We ran PBEsol on C2Hf2OSZr2 [#10] and found that its near-Fermi-level density of states (DOS, window half-width ≈ 0.4 eV) is 0.283 states/eV per atom and its E_mix (ref. Zr4C2SO and Hf4C2SO, both R-3m) is 1.126 meV/atom.
When a zirconium substitutional on titanium in Co2PtTi [#131] (1 in 8) is calculated with r2SCAN (remark: doubtful), the near-Fermi-level density of states (DOS, window half-width ≈ 0.4 eV) is 0.529 states/eV per atom, the spin polarization around the Fermi energy is -80.83 %, the net μ_spin per cell is 14.29 μ_B and the largest local spin magnetic moment μ_spin is 1.354 μ_B.
We ran r2SCAN+D3(BJ)-ATM on the (11-20) surface of BeZn3S2Se2 [R3m] (7.6 Å film) and found that its VBM depth below vacuum is 6.2 eV.
When a neutral Rh vacancy (next to 8 Pt and 4 Rh) in Rh3Pt5 [C2] (32-atom cell) is calculated with r2SCAN, the average outward displacement of the defect's nearest neighbors is -0.048 angstrom and the displacement d_max of the most displaced host atom is 0.059 angstrom.
When Cu6Ni [#2] is calculated with r2SCAN+rVV10, the V/N is 11 Å^3/atom.
When the Ca2Ni (001) surface [#63] (9.9 Å film) is calculated with PBEsol, the average nearest-neighbor distance is 2.644 angstrom, the z_max − z_min of the slab's atomic positions is 8.389 angstrom and the shortest nearest-neighbor distance is 2.244 angstrom.
We ran HSE06 on a lead substitutional on indium in hexagonal GdInO3 (1 in 6) and found that its computed largest energy gap near the Fermi level is 1.275 eV, its computed energy gap between occupied and unoccupied states is 0.727 eV, its net μ_spin per cell is 41 μ_B and its largest local spin magnetic moment μ_spin is 6.844 μ_B.
When Cu4Ti3 [#139] is calculated with r2SCAN+rVV10, the near-Fermi-level density of states (DOS, window half-width ≈ 0.4 eV) is 0.473 states/eV per atom, the spin polarization around the Fermi energy is 3.67 % and the largest local spin magnetic moment μ_spin is 0.403 μ_B. In the lab, it shows an ordered moment of 0.17 μB (single crystal, for Ti, 5 K, single-crystal neutron diffraction).
When CuMnSrTe3 [#11] is calculated with PBEsol+SOC, the near-Fermi-level density of states (DOS, window half-width ≈ 0.4 eV) is 0.467 states/eV per atom, the largest local spin magnetic moment μ_spin is 3.953 μ_B and the maximum absolute m_orb over all atomic sites is 0.053 μ_B.
We ran r2SCAN on the Cu4Pd5 (101) surface [#139] (10.1 Å film) and found that its surface formation energy is 1.8 J/m².
We ran PET-OMat-S (machine-learned potential) on a neutral nitrogen vacancy defect in NNp [#225] (32-atom cell, N-rich) and found that its energy of formation is 3.8 eV.
When a (10-10) film of YPt2Ga (about 11 Å thick (on the ordered crystal's own axes), with Ni for the outermost Pt) is calculated with r2SCAN, the work function Φ is 3.4 eV.